Calculated properties

Formula, Symmetry, Case, Functional, Remark, Result, experimental value
Hf2TiAl3, "P6_3/mmc, No. 194", "(10-10) facet, 9.2 Å film", r2SCAN+SOC, -, calculated band gap E_g 0.00 eV, -
Ca3Ni2Sn4, "C2/m, No. 12", "(010) facet, 9.1 Å film", BEEF-vdW, -, E_vac − E_F 4.01 eV, -
La2Pt3Zn4In, "P-4m2, No. 115", "La_{i}[0] center, 30-atom cell, from the pure elements", PET-OMat-S (machine-learned potential), -, energy of formation 2.79 eV, -
YHfCo4, "F-43m, No. 216", "La_{Y} center, 1 in 4", PBEsol+DMFT, -, largest lasting magnetic moment of any d shell in the paramagnetic regime 0.330 μB; largest equal-time local magnetic moment of any d shell 1.503 μB, -
Nb3Mo4, "R3m, No. 160", -, MS-B86bl, -, density of electronic states g(E) within roughly 0.4 eV on either side of the Fermi level 0.563 states/eV per atom, -
CdIn2SiAs4, "I-42m, No. 121", "Cd_{In}[0] center, 32-atom cell", optB86b-vdW, -, calculated HOMO-LUMO energy gap ΔE_HL 0.000 eV, -
SrCu7O12, "Im-3, No. 204", "Zn_{Cu} center (4-fold site), 1 in 14", HSE06, -, density of electronic states g(E) within roughly 0.4 eV on either side of the Fermi level 0.227 states/eV per atom, -
Ni3AuZn2, "P4/mmm, No. 123", "(110) facet, 7.9 Å film", GGA-PBEsol, -, density of electronic states g(E) within roughly 0.2 eV on either side of the Fermi level 0.510 states/eV per atom, -
Ta2NbWC2, "P3m1, No. 156", -, HSE06, -, density of electronic states g(E) within roughly 0.2 eV on either side of the Fermi level 0.263 states/eV per atom, -
W3Cr2N5, "P-6m2, No. 187", "vanadium-on-W substitution (site 2 of 2), 1 in 12", r2SCAN+SOC, -, density of electronic states g(E) within roughly 0.4 eV on either side of the Fermi level 0.697 states/eV per atom, -
SrBi2O4, C2/m, "Pd substituting for Bi (site 2 of 2), 1 in 8", rVV10, -, total magnetic moment per cell 1 μB; maximum local spin moment 0.371 μB, -
GeC (germanium carbide), "P2/m, No. 10", "freestanding sheet, 1 layer", r2SCAN+D3(BJ), -, energy of cleavage 0.42 J/m², -
La3Cu2Sn2, "Immm, No. 71", "(100) facet, 6.6 Å film", LDA, doubtful, E_vac − E_F 3.52 eV, -
Hf6GeAs2, "P31m, No. 157", "Nb_{Hf} center (12-fold site), 1 in 18", HSE06, doubtful: it includes the strain energy of another functional's geometry, substitutional energy 0.41 eV, -
Pd4Au3In2, "C2/m, No. 12", -, r²SCAN, -, Debye temperature (elastic) 209.6 K, -
Ta2NbVO10, "Amm2, No. 38", "Ti_{Ta} center (site 1 of 2), 1 in 4", GGA-PBEsol, -, substitutional energy 1.81 eV, -
ordered Cd0.4Zn0.6Se, "Cm, No. 8", "Cu_{Zn} center (site 1 of 2), 1 in 9", HSE06, -, calculated maximum gap around the Fermi energy 1.686 eV; calculated HOMO-LUMO energy gap ΔE_HL 0.000 eV, -
GeBi2S4, R-3m, "sheet, 1 layer", optB86b-vdW, -, EA 5.25 eV, -
Ti2Co3Al3, "P4mm, No. 99", "V_{Co}[0] center (next to 2 Al, 6 Co and 4 Ti), 32-atom cell", GGA-PBEsol, -, density of electronic states g(E) within roughly 0.4 eV on either side of the Fermi level 0.680 states/eV per atom, -
PH4I, "P4/nmm, No. 129", "Mo_{P} center, 1 in 8", rVV10, -, substitutional energy 3.97 eV, -
IrNi5, P-62m, -, r²SCAN, -, a-axis lattice constant 4.358 Å; cell parameter along the c axis 4.114 Å, -
BiSb3Se6, "P2_1/m, No. 11", "Cl_{Se} center (site 4 of 6), 1 in 24", r2SCAN+D4, doubtful: it includes the strain energy of another functional's geometry, substitutional energy -0.31 eV, -
BPSe4, "I-4, No. 82", "(100) facet, 5.6 Å film", optB86b-vdW, -, EA 4.37 eV, -
TaAg8, "I4/mmm, No. 139", -, TM, -, volume 16.9 Å³ per atom, -
Eu2O2S, "P-3m1, No. 164", "Cu_{i}[0] center, 30-atom cell", GGA-PBEsol, -, density of electronic states g(E) within roughly 0.4 eV on either side of the Fermi level 1.995 states/eV per atom; spin polarisation in the vicinity of the Fermi level 99.63 %; total magnetic moment per cell 73 μB; maximum local spin moment 6.142 μB, -
AgSbS2, Pnma, -, HSE06, -, volume 24.0 Å³ per atom, AgSbS2 (C2/c): volume = 23.17 Å³/atom (diffraction)
Nb5Cu, "P4/mmm, No. 123", "(110) facet, 7.0 Å film", r²SCAN, -, calculated band gap E_g 0.00 eV, -
CeNiZn, "P-62m, No. 189", "(10-10) facet, 5.9 Å film", GGA-PBEsol, -, density of electronic states g(E) within roughly 0.2 eV on either side of the Fermi level 2.749 states/eV per atom; spin polarisation in the vicinity of the Fermi level 56.57 %; maximum local spin moment 0.779 μB, -
YbNi2Si2, "I4/mmm, No. 139", "(100) facet, 7.8 Å film", optB86b-vdW, 4f levels left out, calculated band gap E_g 0.00 eV, -
NdOBr (neodymium oxide bromide), "P4/nmm, No. 129", -, HISS, -, maximum local spin moment 2.920 μB, -
BeO (beryllium monoxide), "P6_3/m, No. 176", "(0001) facet, 6.9 Å film", r²SCAN, -, surface formation energy 1.33 J/m², -
NbNi2, I4/mmm, "(001) surface, 7.8 Å film", HSEsol, -, E_vac − E_F 5.41 eV, -